At the PET-OMat-S (machine-learned potential) level, MnFe3Pd2Co2 in P4mm shows a volume of 12.9 Å³/atom.

At the MACE-MPA-0 (machine-learned potential) level, Y2WN2O2 in P-6m2 (at 2.5 gigapascals) shows a volume of 14.3 Å³/atom.

At the DFT (PBEsol) level, chalcopyrite AgGaS2 shows a volume of 20.9 Å³/atom. In the lab, it shows a volume of 21.15 Å³/atom (diffraction).

At the r2SCAN meta-GGA level, Li5HfNAs2 in P4/mmm shows a volume of 14.9 Å³/atom.

According to DFT (PBEsol), Hf4CN2 in Cccm has a volume of 13.3 Å³/atom.

According to MACE-MPA-0 (machine-learned potential), Ba3Nb2SnO9 in P4/mmm has a volume of 14.6 Å³/atom.

At the DFT (PBE) level, HfTiO2S2 in Cmmm (at 4 GPa) shows a volume of 15.2 Å³/atom.

At the DFT (PBEsol) level, CoPd3 in P4/mmm shows a volume of 13.8 Å³/atom.

At the rev-vdW-DF2 level, TiPtS2Se2 in P3m1 shows a volume of 20.9 Å³/atom.

At the DFT (PBE) level, Sc6Co2In in Immm shows a volume of 20.4 Å³/atom.

At the DFT (PBE) level, ScAlO3 in R32 (-2% biaxial strain in the (0001) plane) shows a volume of 10.1 Å³/atom. As measured, unstrained ScAlO3 (Pnma) has a volume of 9.30 Å³/atom (293 K, diffraction).

According to MACE-MPA-0 (machine-learned potential), ScCoSi in Pnma (-2.25% uniaxial strain along [100]) has a volume of 14.4 Å³/atom.